DFT results

hexagonal RbMgBO3 (P63/mmc, hexagonal); MACE-MPA-0 (machine-learned potential) (remark: without LO-TO splitting); highest optical phonon frequency at Γ 1054 cm⁻¹
monoclinic Ni4GeSi3 (P21, monoclinic), -1.5% isotropic strain within the (001) plane; CHGNet 0.3.0 (machine-learned potential); strain energy 1.389 meV/atom; mean in-plane stress σ_∥ (positive = tensile) -1.258 GPa
Cd5S4Se (Imm2), +2.4% uniaxial strain along [001]; Stillinger-Weber (force field); volume 25.7 Å^3/atom
orthorhombic iron(III) tantalate (F222, orthorhombic); PET-OMat-S (machine-learned potential); Voigt–Reuss–Hill shear modulus 48.92 GPa; Hill-averaged Young's modulus 133.7 GPa; maximum zone-centre phonon frequency ω_max of the modelled cell 889.4 cm⁻¹; VRH Poisson's ratio 0.366; polycrystalline longitudinal sound velocity 5.973 km/s; transverse acoustic velocity v_T in polycrystalline form 2.743 km/s
monoclinic SnGe2SiO8 (C2/m, monoclinic), uniaxial strain ε = -1% along [001]; PBE+D3(BJ); calculated energy gap 1.74 eV
orthorhombic Cr3GaB4 (Pmmm, orthorhombic), +3.6% isotropic strain within the (001) plane; PBE+rVV10L; mean density of states in a window of roughly ±0.2 eV centred on E_F 0.615 states/eV per atom; strain energy 33.26 meV/atom; mean in-plane stress σ_∥ (positive = tensile) 16.10 GPa
NbTa2C3 (P-3m1); revPBE; mean density of states in a window of roughly ±0.4 eV centred on E_F 0.335 states/eV per atom
trigonal CrNiP2 (P-3m1, trigonal); PET-OMat-S (machine-learned potential) (remark: without LO-TO splitting); highest optical phonon frequency at Γ 354 cm⁻¹
orthorhombic sodium antimonide (Pmm2, orthorhombic); DFT-LDA; E_form -0.24 eV/atom [experiment: Na3Sb (P63/mmc): formation enthalpy = -219.5 kJ/mol (298 K)]
beta-silicon carbide, at a pressure of 7.5 GPa; DFT-LDA; volume 9.8 Å^3/atom [experiment: SiC (F-43m) at ambient pressure: volume = 10.35 Å³/atom (diffraction)]
alpha-bismuth triborate, uniaxial strain ε = -2.4% along [001]; PET-OMAD-S (machine-learned potential); strain energy 2.517 meV/atom; uniaxial stress σ (positive in tension) -2.917 GPa
orthorhombic TiRh2CuAl8 (Cmmm, orthorhombic), +3% [001] uniaxial strain, lateral dimensions fixed; DFT (PBE); avg. NN distance r_NN 2.614 Å; shortest Rh–neighbor distance in the first coordination shell 2.605 Å; distance from rhodium to the furthest atom in its first coordination sphere 2.731 Å
low quartz (silica); PET-MAD-S 1.6 (machine-learned potential); volume 12.7 Å^3/atom [experiment: volume = 12.55 Å³/atom (diffraction)]
rock-salt sodium hydride, +2.4% [001] uniaxial strain, lateral dimensions fixed; PBE+D3(BJ); lowest Γ-point phonon frequency excluding acoustic modes (imaginary reported as negative) 475.4 cm⁻¹; mean clamped-ion dielectric constant 3.138; isotropically averaged refractive index n(λ → ∞) 1.771; optical birefringence (extraordinary minus ordinary) 0.013 [experiment: unstrained NaH (Fm-3m): refractive index = 1.47 (at 589 nm, 298 K)]
trigonal hafnium ditelluride (P-3m1, trigonal), uniaxial strain ε = -3% along [1-100]; optB88-vdW; mean density of states in a window of roughly ±0.2 eV centred on E_F 0.190 states/eV per atom; average v_F 4.210 10⁵ m/s; strain energy 7.200 meV/atom; uniaxial stress σ (positive in tension) -2.393 GPa
HfGe2NbO8 (C222), -1.2% uniaxial strain along [010]; DFT (PBE); distance from oxygen to the furthest atom in its first coordination sphere 2.124 Å; average transverse strain 0.325 %
trigonal WMoN2 (P3m1, trigonal), +0.75% isotropic strain within the (0001) plane; DFT-LDA; calculated energy gap 0.00 eV
2H beta-gallium selenide; PBE+D3(BJ); volume 24.7 Å^3/atom [experiment: volume = 24.24 Å³/atom (diffraction)]
tetragonal HZO (I41/a, tetragonal); DFT (PBEsol); crystallographic density D_x 8.440 g/cm³; avg. NN distance r_NN 2.051 Å; a 5.045 Å; unit-cell edge length c 10.32 Å; shortest Zr–X distance (X any atom) 2.077 Å
hexagonal HfMn (P-6m2, hexagonal); DFT (PBE) (remark: not the ground state); elastic stiffness c12 89.19 GPa; elastic stiffness c13 60.45 GPa; elastic stiffness c33 164.8 GPa; elastic stiffness c44 30.33 GPa; maximum spin magnetic moment on a single atom 3.195 μB; VRH Poisson's ratio 0.358
tetragonal CoGa2 (P4/mmm, tetragonal); PET-OMat-S (machine-learned potential); Voigt–Reuss–Hill shear modulus 52.73 GPa; Hill-averaged Young's modulus 136.7 GPa; elastic stiffness c11 175.7 GPa; elastic stiffness c12 59.75 GPa; elastic stiffness c13 81.87 GPa; elastic stiffness c33 222.3 GPa
rhombohedral Pt4Bi7Sb (R3, rhombohedral), shear strain of +3.6% between the [1-100] and [11-20] directions; DFT (PBE); mean density of states in a window of roughly ±0.4 eV centred on E_F 0.389 states/eV per atom; strain energy 3.047 meV/atom; shearing stress (τ) 0.979 GPa
cubic PdNiSi (F-43m, cubic); DFT (PBE); volume 14.6 Å^3/atom
orthorhombic Cs2Ga2Br3Cl3 (Fmm2, orthorhombic); DFT-LDA; volume 28.6 Å^3/atom